At the PBE+SOC level, an atomically thin sheet of HfS$_4$Zr shows an electron affinity χ of 5.24 eV. At the DFT (PBEsol) level, CaSi$_2$Zr (Amm2, no. 38) ((001)-plane biaxial strain: +2%) shows an atomic volume of 20.1 Å^3/atom. Experimentally, O5Ta2 (Pmmm) has a volume of 12.73 Å³/atom (diffraction). At the CHGNet 0.3.0+D3(BJ) (machine-learned potential) level, O$_5$Ta$_2$ (I4/mmm, no. 139) shows an atomic volume of 19.0 Å^3/atom. According to r2SCAN meta-GGA, cubic AlLaO$_3$ (+3.38% [001]/[110] shear strain) has a hole effective mass (harmonic mean over directions) of 0.951 m_e. At the AM05 level, C$_4$SiSn (P3m1, no. 156) shows a calculated band-gap energy of 0.00 eV. According to PW91, HfN$_3$Nb$_2$ (Immm, no. 71) (P = 3 GPa) has a calculated band-gap energy of 0.00 eV. According to MEAM (force field), B2 MnNi (+4.5% [001]/[110] shear strain) has a strain energy per atom of 6.762 meV per atom and a shear stress σ$_s$ of 4.120 GPa. At the SCAN level, As$_3$BiGa$_4$ (Pmm2, no. 25) (P = 8 GPa) (remark: doubtful: the gap is so narrow that the bands may be crossed or inverted) shows a calculated direct band gap of 0.146 eV.